Computed values

* germanium tetrafluoride (GeF4) (space group I-43m), scheme: MBD-FI, parts: molecules: PBE+MBD-FI volume in PBE+MBD-FI 17.92 Å³ per atom, lattice energy in PBE+MBD-FI 31.3 kJ/mol [expt.: volume = 16.50 Å³/atom (diffraction)]